{"formula": "Ti₂O₂N", "sg": "#59", "xc": "r2SCAN, from the optical spectrum", "plasma energy of the free electrons [eV]": 3.22}
{"formula": "Li₂BaSiSe₄", "sg": "#121", "case": "(100) slab", "xc": "r2SCAN+rVV10", "ionization potential [eV]": 6.1}
{"formula": "L10 MnIr", "measured": "volume 13.53 Å³/atom (diffraction)", "xc": "r²SCAN", "volume [Å³ per atom]": 14}
{"formula": "La₄NdO₃", "sg": "#194", "xc": "r2SCAN, for the best-conducting or the mean polarisation", "remark": "above a zero of ε1 at 0.20 eV that is too damped to count", "energy of the lowest plasmon for the best-conducting or the mean polarisation [eV]": 12.68}
{"formula": "Be₇Al₂SiB₂O₁₅", "sg": "#160", "xc": "r²SCAN", "volume [Å³ per atom]": 8}
{"formula": "Sr₃SnI₂", "sg": "#12", "case": "temperature: 900, bands: hse06", "xc": "Boltzmann transport at a constant relaxation time (r2SCAN's bands fitted to HSE06's, with spin-orbit coupling)", "Seebeck coefficient without doping at 900 K [μV/K]": -303}
{"formula": "TlNi₈F₂₄", "sg": "#200", "xc": "r²SCAN", "density [g/cm³]": 4.79, "energy above competing phases [meV/atom]": 52, "cohesive energy [eV/atom]": 3.82, "states at Fermi level [per eV per atom]": 0.21}
{"formula": "Cu₂ZnTiSe₄", "sg": "#82", "case": "temperature: 300", "xc": "Boltzmann equation in PET-MAD, on a structure that the potential relaxed and DFT didn't", "mean lattice thermal conductivity at 300 K by the Boltzmann equation in a learned potential [W/(m K)]": 3.56, "lattice thermal conductivity in its best direction at 300 K by the Boltzmann equation in a learned potential [W/(m K)]": 3.60, "lattice thermal conductivity in its worst direction at 300 K by the Boltzmann equation in a learned potential [W/(m K)]": 3.54, "ratio of the best direction's lattice thermal conductivity to the worst's at 300 K by the Boltzmann equation in a learned potential": 1.02, "mean lattice thermal conductivity with one isotope of each element at 300 K by the Boltzmann equation in a learned potential [W/(m K)]": 3.59, "mean width of the phonons, as a share of their frequency, at 300 K by the Boltzmann equation in a learned potential [%]": 3.14}
{"formula": "Sr₄Zr₃O₁₀", "sg": "#61", "xc": "r²SCAN", "energy of formation [eV per atom]": -3.5}
{"formula": "rock-salt cadmium(II) telluride", "sg": "#225", "case": "(311) slab", "xc": "r2SCAN+rVV10", "remark": "perhaps lowered by a distortion", "surface energy [J/m²]": 0.4}
{"formula": "BeGeSb₂", "sg": "#122", "xc": "r2SCAN+rVV10", "lattice thermal conductivity along a at 300 K by the Boltzmann equation in r2SCAN [W/(m K)]": 38.13, "lattice thermal conductivity along b at 300 K by the Boltzmann equation in r2SCAN [W/(m K)]": 38.13, "lattice thermal conductivity along c at 300 K by the Boltzmann equation in r2SCAN [W/(m K)]": 35.83, "free path beyond which half of the heat is carried at 300 K by the Boltzmann equation in r2SCAN [nm]": 455.4, "mean lattice thermal conductivity with one isotope of each element at 300 K by the Boltzmann equation in r2SCAN [W/(m K)]": 39.46, "share of the heat-carrying phonons' scattering that is by four-phonon collisions at 300 K by the Boltzmann equation in r2SCAN [%]": 9.6}
{"formula": "Li₄Al₃NbO₈", "sg": "#156", "xc": "r²SCAN", "net moment [μB per atom]": 0.0}
{"formula": "In2Nb4O11", "sg": "R-3c", "xc": "r2SCAN with the gap of HSE06, with independent particles", "film's extinction coefficient k at 248 nm": 1.64, "film's refractive index n at 248 nm": 2.83}
{"formula": "Zn₂Si₁₅P₂S", "sg": "#115", "xc": "HSE06", "net moment [μB per atom]": 0.0}
{"formula": "NaOCN", "sg": "R3m", "case": "(01-12) surface", "xc": "r2SCAN+rVV10", "surface energy [J/m²]": 0.3}
{"formula": "LiPtTe", "sg": "#216", "xc": "r2SCAN+rVV10", "energy of formation [eV per atom]": -0.6}